koechlinite (Bi2MoO6): calculated and measured properties

Highest zone-center phonon (calculated without LO-TO splitting): calculated: r²SCANh 973 cm⁻¹; r2SCAN meta-GGA 947 cm⁻¹ | expt.: 853 cm⁻¹ (gamma, powder, Raman)
Density: calculated: r²SCANh 8.1 g/cm³; r²SCAN+rVV10 8.36 g/cm³; r²SCAN+U 8.07 g/cm³; DFT (PBEsol) 8.24 g/cm³; r2SCAN meta-GGA 8.07 g/cm³ | expt.: 8.26 g/cm³ (γ, koechlinite, pycnometry); 8.28 g/cm³ (koechlinite, X-ray density)
Volume: calculated: r²SCANh 13.89 Å³/atom; r2SCAN meta-GGA 13.94 Å³/atom; DFT (PBEsol) 13.66 Å³/atom; r²SCAN+rVV10 13.46 Å³/atom; r²SCAN+U 13.94 Å³/atom | expt.: 13.62 Å³/atom (diffraction); 13.59 Å³/atom (diffraction); 13.64 Å³/atom (diffraction)
Band gap: calculated: HSE06 hybrid DFT 3.21 eV; GW (G0W0 from r²SCAN) 3.62 eV; r²SCAN+U 2.46 eV; G0W0 with spin-orbit coupling 3.62 eV; r2SCAN meta-GGA 2.39 eV; r²SCAN+rVV10 2.30 eV; r²SCANh 3.17 eV; DD-RSH-CAM with spin-orbit coupling 3.62 eV; DFT (PBEsol) 1.93 eV | expt.: 2.8 eV; 2.64 eV (orthorhombic gamma (Aurivillius), powder, UV-visible diffuse reflectance); 2.77 eV (optical gap, indirect-gap Tauc analysis, UV-Vis DRS Tauc plot); 2.54 eV (orthorhombic Aurivillius, powder, UV-vis diffuse reflectance)